We ran r2SCAN, of the electrons alone, at long wavelengths on YAlAc2O6 (Fm-3m) and found that its n is 2.100 and its birefringence is 0.000.
We ran r2SCAN, of the electrons alone, at long wavelengths on beta-SnF2 and found that its n is 1.800 and its birefringence is 0.023.
Experiment gives ScBO3 (R-3c) a refractive index of 1.872 (at 589 nm, greatest principal value, handbook value in mineralogists' notation). We ran r2SCAN, of the electrons alone, at long wavelengths on calcite-type ScBO3 and found that its n is 1.904 and its birefringence is 0.083.
We ran PBEsol, of the electrons alone, at long wavelengths on Ba4SnW2O12 (R-3m) and found that its n is 2.192 and its birefringence is 0.093.
When CuBiBaS3 (P21/m) is calculated with r2SCAN, of the electrons alone, the n is 2.741 and the birefringence is 0.418.
We ran r2SCAN, of the electrons alone, at long wavelengths on Lu6Be5F28 (I-4m2) and found that its n is 1.412 and its birefringence is 0.021.
We ran r2SCAN, of the electrons alone, at long wavelengths on CaLi2SiO4 (Cm) and found that its n is 1.685 and its birefringence is 0.006.
When Zn4KSb3O12 (R3) is calculated with r2SCAN, of the electrons alone, at long wavelengths, the n is 1.934 and the birefringence is 0.017.